Relaxed structures from a DFT study of GaN (P63mc) with Hf on 6.25% of the Ga sites (2.7×10²¹ cm⁻³); periodic array of neutral dopants, at the undoped r2SCAN lattice

They can include metastable forms, forms that only their symmetry keeps from distorting, and reference structures, such as a clean host or a free molecule. Many lattices were held, and may come from another functional.

A doped cell (Ga15HfN16), relaxed in r2SCAN on the undoped crystal's lattice:
{"group": "P3m1", "cell": {"a": 6.368, "c": 10.369}, "sites": [["Ga", "1a", 0, 0, 0.2497], ["Ga", "1a", 0, 0, 0.7511], ["Ga", "1b", "1/3", "2/3", 0.9988], ["Ga", "3d", 0.3313, 0.1656, 0.4988], ["Ga", "3d", 0.3317, 0.1658, 0.0007], ["Ga", "3d", 0.5022, 0.0044, 0.2459], ["Ga", "3d", 0.5023, 0.0046, 0.7554], ["Hf", "1b", "1/3", "2/3", 0.5016], ["N", "1a", 0, 0, 0.0627], ["N", "1a", 0, 0, 0.5625], ["N", "1b", "1/3", "2/3", 0.3061], ["N", "1b", "1/3", "2/3", 0.8086], ["N", "3d", 0.0002, 0.5001, 0.0596], ["N", "3d", 0.3317, 0.1659, 0.8133], ["N", "3d", 0.3339, 0.1669, 0.3113], ["N", "3d", 0.5062, 0.0124, 0.5657]]}
